{"compound": "Co-Cu-Al compound CoCuAl6", "space_group": "#187", "method": "LDA", "ρ_calc [g/cc]": 4.204, "average nearest-neighbour interatomic distance [Å]": 2.411, "a [Å]": 4.177, "unit cell dimension c [Å]": 7.433, "mean distance between the cobalt site and the 11 closest atoms [Å]": 2.575}
{"compound": "ordered W0.75Mo0.25Se2", "space_group": "#187", "method": "r2SCAN+rVV10", "ρ_calc [g/cc]": 8.566, "average nearest-neighbour interatomic distance [Å]": 2.530, "a [Å]": 3.301, "unit cell dimension c [Å]": 26.27, "mean distance between the selenium site and the 3 closest atoms [Å]": 2.530}
{"compound": "diamond-cubic Ge", "space_group": "Fd-3m", "method": "PBEsol", "ρ_calc [g/cc]": 5.243, "average nearest-neighbour interatomic distance [Å]": 2.463, "a [Å]": 5.688, "shortest Ge nearest-neighbor distance [Å]": 2.463, "experimental value": "density = 5.32 g/cm³ (fcc, 293 K), a = 5.657 Å (fcc lattice)"}
{"compound": "InGa2YN4", "space_group": "P-42m", "method": "PBEsol", "ρ_calc [g/cc]": 5.988, "average nearest-neighbour interatomic distance [Å]": 2.035, "a [Å]": 4.750, "unit cell dimension c [Å]": 4.906, "mean distance between the yttrium site and the 4 closest atoms [Å]": 2.201}
{"compound": "GaS (gallium(II) sulfide)", "space_group": "#194", "system": "initialized in the NiAs-type phase", "method": "PBE+D3(BJ)", "ρ_calc [g/cc]": 4.744, "average nearest-neighbour interatomic distance [Å]": 2.618, "a [Å]": 3.571, "unit cell dimension c [Å]": 6.452, "shortest Ga nearest-neighbor distance [Å]": 2.618, "experimental value": "GaS (hexagonal (lamellar), P63/mmc): density = 3.86 g/cm³"}
{"compound": "PtGeSeTe", "space_group": "P4/mmm", "method": "r²SCAN", "ρ_calc [g/cc]": 9.242, "average nearest-neighbour interatomic distance [Å]": 2.761, "a [Å]": 3.905, "unit cell dimension c [Å]": 5.587, "mean distance between the platinum site and the 6 closest atoms [Å]": 2.772}
{"compound": "Ti-Ta-Ni compound TiTaNi4", "space_group": "#216", "method": "PBE", "ρ_calc [g/cc]": 10.05, "average nearest-neighbour interatomic distance [Å]": 2.518, "a [Å]": 6.741, "mean distance between the nickel site and the 6 closest atoms [Å]": 2.383}
{"compound": "SrAuBi", "space_group": "P63/mmc", "method": "PBE", "ρ_calc [g/cc]": 8.862, "average nearest-neighbour interatomic distance [Å]": 3.084, "a [Å]": 4.897, "unit cell dimension c [Å]": 8.908, "mean distance between the gold site and the 3 closest atoms [Å]": 2.827, "experimental value": "a = 4.795, c = 8.677 Å (diffraction)"}
{"compound": "Ni-Cu compound NiCu3", "space_group": "#221", "method": "PBE", "ρ_calc [g/cc]": 8.881, "average nearest-neighbour interatomic distance [Å]": 2.545, "a [Å]": 3.599, "mean distance between the nickel site and the 12 closest atoms [Å]": 2.545}
{"compound": "Ti-Fe-Co-Ni compound TiFeCoNi", "space_group": "#25", "method": "PBEsol", "ρ_calc [g/cc]": 7.849, "average nearest-neighbour interatomic distance [Å]": 2.485, "a [Å]": 2.757, "lattice parameter b [Å]": 3.292, "unit cell dimension c [Å]": 5.158, "mean distance between the titanium site and the 12 closest atoms [Å]": 2.576}
{"compound": "Pb2SrCl6 (lead strontium chloride)", "space_group": "#139", "method": "PBE", "ρ_calc [g/cc]": 3.817, "average nearest-neighbour interatomic distance [Å]": 2.791, "a [Å]": 5.738, "unit cell dimension c [Å]": 18.89, "mean distance between the strontium site and the 6 closest atoms [Å]": 2.896}
{"compound": "A15 GaMo3", "system": "under biaxial strain of -2% in the (001) plane", "method": "PBE", "ρ_calc [g/cc]": 9.965, "average nearest-neighbour interatomic distance [Å]": 2.522, "shortest bond length from Ga to its first coordination sphere [Å]": 2.723, "largest Ga–ligand distance in the first coordination shell [Å]": 2.792, "perpendicular strain ε⊥ along the (001) normal [%]": 1.250}
{"compound": "Ge3MnSe3Te", "space_group": "#123", "method": "PBEsol", "remark": "not the ground state", "ρ_calc [g/cc]": 6.038, "average nearest-neighbour interatomic distance [Å]": 2.782, "a [Å]": 5.613, "unit cell dimension c [Å]": 5.564, "mean distance between the manganese site and the 6 closest atoms [Å]": 2.798}
{"compound": "ordered Mg0.75Hg0.25Te", "space_group": "#160", "method": "PBE", "ρ_calc [g/cc]": 4.642, "average nearest-neighbour interatomic distance [Å]": 2.827, "a [Å]": 4.637, "unit cell dimension c [Å]": 45.18, "mean distance between the magnesium site and the 4 closest atoms [Å]": 2.824}
{"compound": "NbSSe", "space_group": "#160", "method": "r2SCAN+D3(BJ)", "ρ_calc [g/cc]": 5.428, "average nearest-neighbour interatomic distance [Å]": 2.513, "mean distance between the niobium site and the 6 closest atoms [Å]": 2.535}
{"compound": "AgMgN (silver magnesium nitride)", "space_group": "#194", "method": "PBEsol", "ρ_calc [g/cc]": 5.817, "average nearest-neighbour interatomic distance [Å]": 2.286, "a [Å]": 3.495, "unit cell dimension c [Å]": 7.888, "mean distance between the magnesium site and the 3 closest atoms [Å]": 2.018}
{"compound": "S3SeTe4Zr4", "space_group": "#156", "method": "rev-vdW-DF2", "ρ_calc [g/cc]": 5.374, "average nearest-neighbour interatomic distance [Å]": 2.698, "a [Å]": 3.811, "unit cell dimension c [Å]": 25.81, "mean distance between the zirconium site and the 6 closest atoms [Å]": 2.754}
{"compound": "Sc3GaN (scandium gallium nitride)", "space_group": "#221", "method": "PBEsol", "ρ_calc [g/cc]": 4.441, "average nearest-neighbour interatomic distance [Å]": 2.350, "a [Å]": 4.340, "mean distance between the gallium site and the 12 closest atoms [Å]": 3.069}
{"compound": "CsTlCl2", "space_group": "P-3m1", "method": "PBE", "ρ_calc [g/cc]": 4.321, "average nearest-neighbour interatomic distance [Å]": 3.358, "a [Å]": 4.689, "unit cell dimension c [Å]": 8.237, "mean distance between the chlorine site and the 6 closest atoms [Å]": 3.404}
{"compound": "Cl3Mn3N", "space_group": "#221", "method": "PBEsol", "ρ_calc [g/cc]": 4.220, "average nearest-neighbour interatomic distance [Å]": 2.412, "a [Å]": 4.823, "mean distance between the manganese site and the 6 closest atoms [Å]": 2.412}
{"compound": "Ta-Nb-Mo-Mn compound TaNbMo3Mn", "space_group": "#160", "method": "PBE", "ρ_calc [g/cc]": 10.46, "average nearest-neighbour interatomic distance [Å]": 2.730, "a [Å]": 5.173, "unit cell dimension c [Å]": 12.67, "mean distance between the molybdenum site and the 6 closest atoms [Å]": 2.586}
{"compound": "BaSr2Nb3O9 (barium strontium niobium oxide)", "space_group": "#164", "method": "r²SCAN", "ρ_calc [g/cc]": 6.086, "average nearest-neighbour interatomic distance [Å]": 2.191, "a [Å]": 5.743, "unit cell dimension c [Å]": 7.024, "mean distance between the niobium site and the 6 closest atoms [Å]": 2.030}
{"compound": "Bi2InGaO6 (bismuth indium gallium oxide)", "space_group": "#187", "method": "PBE", "ρ_calc [g/cc]": 7.796, "average nearest-neighbour interatomic distance [Å]": 2.118, "a [Å]": 3.716, "unit cell dimension c [Å]": 12.44, "mean distance between the bismuth site and the 6 closest atoms [Å]": 2.409}
{"compound": "Cd5S2Se2Te", "space_group": "#166", "method": "PBEsol", "ρ_calc [g/cc]": 6.813, "average nearest-neighbour interatomic distance [Å]": 2.778, "a [Å]": 3.953, "unit cell dimension c [Å]": 49.26, "mean distance between the cadmium site and the 6 closest atoms [Å]": 2.814}
{"compound": "Ba2ZrRuO6 (barium zirconium ruthenium oxide)", "space_group": "#225", "method": "PBE", "ρ_calc [g/cc]": 6.628, "average nearest-neighbour interatomic distance [Å]": 2.211, "a [Å]": 8.263, "mean distance between the barium site and the 12 closest atoms [Å]": 2.922}
{"compound": "As2Ga3P", "space_group": "#156", "system": "P3m1 ordering, 33% unlike pairs", "method": "PBE", "ρ_calc [g/cc]": 4.750, "average nearest-neighbour interatomic distance [Å]": 2.435, "a [Å]": 3.993, "unit cell dimension c [Å]": 19.75}
{"compound": "Cd3MgSe2Te2", "space_group": "#6", "method": "PBEsol", "ρ_calc [g/cc]": 5.211, "average nearest-neighbour interatomic distance [Å]": 2.658, "a [Å]": 7.255, "lattice parameter b [Å]": 4.440, "unit cell dimension c [Å]": 7.664, "lattice angle β of the conventional cell [deg]": 90.00}
{"compound": "Fe3Cu5", "space_group": "Pmm2", "method": "PBE", "ρ_calc [g/cc]": 8.381, "average nearest-neighbour interatomic distance [Å]": 2.536, "a [Å]": 2.538, "lattice parameter b [Å]": 7.242, "unit cell dimension c [Å]": 5.230, "mean distance between the copper site and the 12 closest atoms [Å]": 2.573}
{"compound": "Al-Mo compound Al7Mo", "space_group": "#200", "method": "PBEsol", "ρ_calc [g/cc]": 3.741, "average nearest-neighbour interatomic distance [Å]": 2.548, "a [Å]": 5.019, "average distance from the Al site to the atoms in its nearest-neighbour shell [Å]": 2.904}
{"compound": "BGaIn2N4", "space_group": "#25", "method": "rev-vdW-DF2", "ρ_calc [g/cc]": 5.003, "average nearest-neighbour interatomic distance [Å]": 1.753, "a [Å]": 3.127, "lattice parameter b [Å]": 6.686, "unit cell dimension c [Å]": 5.814, "mean distance between the indium site and the 3 closest atoms [Å]": 2.061}
{"compound": "Al3N4P", "space_group": "#156", "method": "PBE", "ρ_calc [g/cc]": 3.191, "average nearest-neighbour interatomic distance [Å]": 1.881, "a [Å]": 3.246, "unit cell dimension c [Å]": 19.15, "average distance from the P site to the atoms in its nearest-neighbour shell [Å]": 1.775}
{"compound": "AsBInSb", "space_group": "#160", "method": "PBEsol", "ρ_calc [g/cc]": 6.458, "average nearest-neighbour interatomic distance [Å]": 2.293, "a [Å]": 3.315, "unit cell dimension c [Å]": 26.13, "mean distance between the boron site and the 4 closest atoms [Å]": 2.098}